First-principles data

| Crystal | Symmetry | System | experimental value | Theory | Remark | Result |
|---|---|---|---|---|---|---|
| Pb2ZrSnO6 | Pmm2 | on the lattice of Pb2TiSnO6 | - | DFT (PBEsol) | - | mean electron mass 0.32 m_e |
| monoclinic Ge6SeTe5 | Cm | - | - | DFT (LDA) | without LO-TO splitting | top optical phonon 185 cm-1 |
| GeSi11C2 | R3m | +1.2% biaxial strain in the (0001) plane | - | DFT (PBEsol) | - | lattice constant a 3.675 Å; lattice constant c 63.20 Å; density 2.733 g/cm³; mean distance to the nearest neighbour 2.173 Å; shortest distance from Ge to its first shell of neighbours 2.315 Å; longest distance from Ge to its first shell of neighbours 2.377 Å |
| molybdenum ditelluride | - | sheet, -0.5% biaxial strain in its plane | - | MACE-MPA-0 (machine-learned potential) | without LO-TO splitting | top optical phonon 271 cm-1 |
| hexagonal Cu2In | P6/mmm | - | - | DFT (PBEsol) | - | density 9.145 g/cm³; mean distance to the nearest neighbour 2.571 Å; lattice constant a 4.269 Å; lattice constant c 2.783 Å; mean distance from the In site to its 12 nearest neighbours 2.823 Å |
| monoclinic ordered TiSe0.75Te1.25 | Pm | - | - | r²SCAN+D3(BJ) | - | density of states within about 0.4 eV of the Fermi level 0.337 states/eV per atom |
| trigonal magnesium fluoride | P-3m1 | - | MgF2 (P42/mnm): optical gap 11.8 eV (single crystal, approximate one-photon absorption edge) | PBEsol+D3 | - | calculated smallest direct gap 6.485 eV |
| SnZrS4 | - | sheet | - | SCAN | doubtful: it includes the strain energy of another functional's geometry | energy of formation -1.1 eV/atom |
| monoclinic barium bismuthate | C2/m | - | - | DFT (PBE) | doubtful: the gap is so narrow that the bands may be crossed or inverted | calculated band gap 0.1 eV |
| tetragonal K2HI | P4/mmm | at 1 GPa | - | HSE06@PBE | - | calculated band gap 3.5 eV |
| Sr5Cr3O10 | I4/mmm | - | - | PBE+U | - | net moment 0.1 μB/atom |
| monoclinic SnSrAg2S4 | C2/m | - | - | DFT (r2SCAN) | - | energy of formation -0.8 eV/atom |
| trigonal AlGa4InN6 | P3m1 | -3% uniaxial strain along [0001], other dimensions held | - | revPBE | - | mean electron mass 0.19 m_e |
| orthorhombic Mg2CuAuSi2 | F222 | - | - | vdW-DF | - | energy of formation 0.1 eV/atom |
| rhombohedral Al5Ir | R-3c | - | - | MACE-MPA-0 (machine-learned potential) | - | energy of formation -0.3 eV/atom |
| YFeO3 | P63/mmc | spins alternating (0001) planes | YFeO3 (perovskite, Pnma): density 5.667 g/cm³ (from unit-cell volume) | DFT (r2SCAN) | - | density 5.064 g/cm³; mean distance to the nearest neighbour 2.014 Å |
| TaNbW2Se8 | P-6m2 | -1.5% uniaxial strain along [11-20] | - | r²SCAN+rVV10 | - | density of states within about 0.4 eV of the Fermi level 0.351 states/eV per atom |
| anatase (titania) | - | - | volume 11.36 Å³/atom (diffraction) | SevenNet-l3i5 (machine-learned potential) | - | volume 12 Å³/atom |
| rhombohedral MoAsI | R3m | +2% uniaxial strain along [1-100] | - | PBE+D3(BJ) | - | density of states within about 0.2 eV of the Fermi level 0.243 states/eV per atom; mean Fermi velocity 3.472 10⁵ m/s; energy relative to the unstrained cell 3.260 meV/atom; uniaxial stress, positive in tension 2.492 GPa |
| WO3 | P1 | -1.5% biaxial strain in the (001) plane | unstrained WO3 (P21/c): smallest direct gap 3.5 eV (direct optical gap, photoelectrochemical) | BLYP | - | calculated smallest direct gap 2.636 eV |
| trigonal AgNaCl2 | P3m1 | - | - | DFT (PBEsol) | - | hole mass (harmonic mean over directions) 1.309 m_e |
| trigonal Cd2MgTe3 | P3m1 | - | - | DFT (PBEsol) | - | volume 34 Å³/atom |
| rhombohedral ordered Na0.8Li0.2F | R-3m | - | - | PBE+D3 | - | calculated band gap 6.5 eV |
| hafnium diselenide | - | sheet | - | DFT (PBE) | without LO-TO splitting | top optical phonon 221 cm-1 |
| cubic YGe2TaO6 | Fm-3m | - | - | PBE0@PBE | - | calculated band gap 3.4 eV |
| tetragonal Bi2MnSr | P4/nmm | - | - | DFT (PBEsol) | - | lattice constant a 4.502 Å; lattice constant c 11.21 Å; density 8.198 g/cm³; mean distance to the nearest neighbour 3.045 Å |
| tetragonal ordered HfGe0.5Si0.5Se | P-4m2 | - | - | DFT (PBEsol) | - | lowest optical phonon at the zone centre (negative if imaginary) 92.45 cm⁻¹ |
| rhombohedral sodium bismuthate(V) | R3c | - | - | hybrid DFT (HSE06) | - | calculated smallest direct gap 1.383 eV |
| rhombohedral GaScO3 | R32 | - | - | DFT (PBE) | - | bulk modulus 183 GPa |
| YCr2CdO6 | Pm | - | - | PBE+U | - | volume 11 Å³/atom |
| cubic ZnTlY3P4 | P-43m | +0.8% biaxial strain in the (001) plane | - | DFT (PBE) | - | energy relative to the unstrained cell 0.724 meV/atom; mean in-plane stress, positive in tension 0.477 GPa |
| BaCaHf2O6 | P4mm | P4mm order with 67% unlike pairs | - | DFT (LDA) | - | hole mass (harmonic mean over directions) 1.660 m_e; highest zone-centre vibration of the computed cell 854.9 cm⁻¹; energy relative to the I4mm order 0.045 meV/atom |